Calculated properties

Formula & Symmetry & Case & Theory & Remark & Result & measured \\
\hline
Re$_{3}$PtS$_{4}$Te$_{4}$ & R3m & - & DFT-r2SCAN & - & density of states within about 0.4 eV of the Fermi energy 0.392 states/eV per atom & - \\
Lu2ScAgO6 & P-1 & - & DFT-r2SCAN & - & median ħω of optical transitions 6.003 eV & - \\
Cs2PdTeO6 & P-3m1 & - & DFT-HSE06 & - & computed smallest direct gap 4.133 eV & - \\
C$_{10}$H$_{24}$Cu$_{2}$N$_{4}$O$_{8}$ & P-1 & at 1 GPa & r²SCAN+D3(BJ) & not the ground state; doubtful: two programs disagree under rVV10 & directionally averaged hole effective mass (harmonic mean) 3.008 mₑ; maximum local spin moment 0.640 Bohr magnetons & - \\
SnGeSeTe & R3m & - & DFT-PBEsol & - & shear modulus (VRH average) 29.68 GPa; Hill Young's modulus E$_{H}$ 72.89 GPa; second-order elastic constant C$_{11}$ 96.21 GPa; second-order elastic constant C$_{12}$ 22.20 GPa; second-order elastic constant C$_{13}$ 29.69 GPa & - \\
Ru$_{2}$Rh$_{2}$Cu$_{2}$AlGa & P4mm & - & PET-OMat-S (machine-learned potential) & - & volume per atom 13.4 Å³ per atom & - \\
Na$_{2}$PtC$_{6}$N$_{6}$ & P-31m & +1.5% biaxial strain in the (0001) plane, other dimensions held & DFT-PBEsol & - & total energy per atom referenced to zero strain 0.533 meV atom⁻¹; mean in-plane stress σ$_{∥}$ (positive = tensile) 0.529 GPa & - \\
Fe2AuNi4 & Imm2 & - & PET-OMat-S (machine-learned potential) & - & shear modulus (VRH average) 69.19 GPa; Hill Young's modulus E$_{H}$ 163.5 GPa; isotropic Poisson ratio (VRH) 0.181; longitudinal wave velocity of the polycrystalline aggregate 4.091 km/s; isotropic aggregate V$_{S}$ 2.552 km/s; θ$_{D}$ from the mean sound velocity 364.3 K & - \\
AgSb2Br12 & P-1 & - & r²SCAN+D3(BJ) & - & lattice parameter along the a axis 6.758 Å; lattice parameter b 7.040 Å; lattice constant c 11.25 Å; ρ$_{calc}$ 4.730 g/cm3; average nearest-neighbor distance ⟨d$_{NN}$⟩ 2.566 Å; shortest bond length from Br to its first coordination sphere 2.510 Å & - \\
Pd$_{4}$Cu$_{3}$Pb & I4/mmm & - & PET-MAD-S 1.6 (machine-learned potential) & - & K$_{0}$ 134 GPa & - \\
Au$_{2}$InBi$_{2}$ & P6$_{3}$/mmc & - & DFT-PBEsol & - & volume per atom 25.7 Å³ per atom & - \\
Zr$_{2}$Mn$_{6}$B & Fm-3m & spins parallel & MVS & - & net magnetization 1.66 μB/atom & - \\
Sr$_{2}$HfNiO$_{6}$ & P4/mmm & -1.5% biaxial strain in the (110) plane & DFT-HSE06 & - & net magnetization 0.00 μB/atom & - \\
ZnCdSn$_{4}$O$_{6}$ & Pm & at 5 GPa & mBJ & - & computed smallest direct gap 1.629 eV & - \\
Al$_{4}$GeO$_{4}$ & Cmc2$_{1}$ & - & DFT-r2SCAN & - & photon energy at which the absorption coefficient reaches 10 μm⁻¹ 4.105 eV; spectral reflectance at 589 nm 12.81 %; optical constant n at 589 nm 2.115; optical extinction coefficient at a wavelength of 589 nm 0.000; optical constant n at 193 nm 1.756; optical extinction coefficient at a wavelength of 193 nm 1.182 & - \\
C$_{18}$H$_{18}$Cl$_{2}$N$_{2}$O$_{2}$ & P-1 & -1% biaxial strain in the (010) plane & r²SCAN+D3(BJ) & - & longest Cl–X distance (X = first-shell neighbor) 1.743 Å; perpendicular strain ε$_{⊥}$ along the (010) normal 0.570 % & - \\
HfFe$_{2}$Pd$_{9}$ & P4/mmm & +2% biaxial strain in the (110) plane, other dimensions held & DFT-r2SCAN & - & computed band gap 0.00 eV & - \\
ZrSnSSe$_{3}$ & Cm & -0.8% biaxial strain in the (100) plane & r²SCAN+D3(BJ) & - & lattice parameter along the a axis 13.98 Å; lattice parameter b 3.731 Å; lattice constant c 6.541 Å; ρ$_{calc}$ 5.248 g/cm3; average nearest-neighbor distance ⟨d$_{NN}$⟩ 2.614 Å; shortest bond length from Sn to its first coordination sphere 2.610 Å & - \\
Ti4RuAu & P4/mmm & +3.6% uniaxial strain along [001] & DFT-r2SCAN & - & average Poisson strain -1.100 % & - \\
Sc$_{5}$SiTe$_{4}$ & I4/m & +4.5% biaxial strain in the (001) plane & DFT-PBEsol & - & density of states within about 0.2 eV of the Fermi energy 0.620 states/eV per atom; total energy per atom referenced to zero strain 39.41 meV atom⁻¹; mean in-plane stress σ$_{∥}$ (positive = tensile) 5.094 GPa & - \\
LiH$_{4}$PCO$_{3}$ & P2$_{1}$/c & -2.4% uniaxial strain along [010] & r²SCAN+D3(BJ)-ATM & doubtful & directionally averaged hole effective mass (harmonic mean) 4.599 mₑ & - \\
C14 PuOs$_{2}$ & - & - & DFT-PBEsol & - & volume per atom 17.3 Å³ per atom & PuOs2 (Fd-3m): volume 17.79 Å³/atom (diffraction) \\
Au$_{2}$CuSbS$_{4}$ & I-42m & - & LAK & doubtful: it includes the strain energy of another functional's geometry & enthalpy of formation -0.12 eV/atom & - \\
Al8P3Sb5 & P3m1 & on the lattice of Ga8P3Sb5 & HSE12s & - & computed smallest direct gap 0.644 eV & - \\
TiV$_{3}$Rh$_{12}$ & Im-3m & - & PET-MAD-S 1.6 (machine-learned potential) & - & lowest ω$_{opt}$(Γ) (< 0 if imaginary) 98.60 cm-1 & - \\
C$_{6}$H$_{8}$N$_{10}$O$_{10}$ & P-1 & at 3 GPa & HSE06+D3 & - & computed smallest direct gap 3.367 eV & - \\
BaSrAg$_{2}$P$_{2}$ & P-3m1 & - & MACE-MPA-0 (machine-learned potential) & - & K$_{0}$ 54 GPa & - \\
Pb2Sn2HgTe5 & P1 & - & DFT-HSE06 & doubtful: it includes the strain energy of another functional's geometry & enthalpy of formation -0.28 eV/atom & - \\
As$_{4}$Se$_{2}$S$_{3}$ & C2/c & - & r²SCAN+rVV10 & - & computed band gap 0.87 eV & - \\
H8Co3P2O12 & P21/c & - & DFT-PBEsol & - & net magnetization 0.36 μB/atom & - \\
Co$_{11}$Si$_{5}$ & Pm-3m & - & r²SCAN+rVV10 & - & computed band gap 0.00 eV & - \\
Hf$_{2}$TiO$_{5}$ & Cmc2$_{1}$ & at 8 GPa & r²SCAN+D3(BJ) & doubtful: the cells may differ in a second way, such as a distortion that only some of them made, so their differences needn't come from the stated change & density of states within about 0.4 eV of the Fermi energy 0.261 states/eV per atom; DOS spin polarization near E$_{F}$ 52.52 %; maximum local spin moment 1.131 Bohr magnetons & - \\